First-principles data

tetragonal Mn2OS (space group P-4m2) / GGA-PBEsol / enthalpy of formation -1.01 eV per atom
orthorhombic MgAg2 (space group Immm) / PBE+D3(BJ) (remark: doubtful: it includes the strain energy of another functional's geometry) / enthalpy of formation -0.19 eV per atom
Pb2SSe (space group Amm2) / r2SCAN+rVV10 (remark: doubtful: it includes the strain energy of another functional's geometry) / enthalpy of formation -0.68 eV per atom
cubic TiCd (space group Pm-3m) / SCAN (remark: doubtful: it includes the strain energy of another functional's geometry) / enthalpy of formation -0.02 eV per atom
SbAgSn2In2 (space group P-6m2) / PET-OMat-S (machine-learned potential) / enthalpy of formation 0.06 eV per atom
K2PtCl6-type K2TiCl6 / DFT-LDA / enthalpy of formation -2.02 eV per atom; vs observed: formation enthalpy -1747 kJ/mol
Y2GaSn2As (space group Amm2) / DFT-LDA (remark: doubtful: it includes the strain energy of another functional's geometry) / enthalpy of formation -0.67 eV per atom
rhombohedral ordered Mg0.5Cd0.5Al0.5Ga1.5Se4 (space group R3m) / DFT-LDA / enthalpy of formation -0.63 eV per atom
trigonal Ta2N (space group P-31m) / PET-OMat-S (machine-learned potential) / enthalpy of formation -0.94 eV per atom; vs observed: formation enthalpy -270.7 kJ/mol (298.15 K, combustion bomb calorimetry)
cubic CsLaTiNbO6 (space group F-43m) / GGA-PBE (remark: doubtful: it includes the strain energy of another functional's geometry) / enthalpy of formation -2.72 eV per atom
TiMoCo3Al3 (space group R-3m) / r2SCAN meta-GGA / enthalpy of formation -0.21 eV per atom
Ga2NP (space group P3m1) / r2SCAN+D3(BJ) / enthalpy of formation -0.01 eV per atom
orthorhombic ordered MgSe0.25Te0.75 (space group Pmm2) / DFT-LDA / enthalpy of formation -0.90 eV per atom
NiAs-type CrAs (space group P63/mmc) / r2SCAN meta-GGA (remark: doubtful: it includes the strain energy of another functional's geometry) / enthalpy of formation -0.34 eV per atom
monoclinic PtPd2NiSi4 (space group Pm) / GGA-PBE / enthalpy of formation -0.55 eV per atom
B2 RuTi (space group Pm-3m) / SevenNet-l3i5 (machine-learned potential) / enthalpy of formation -0.79 eV per atom; vs observed: formation enthalpy -154 kJ/mol (by calorimetry)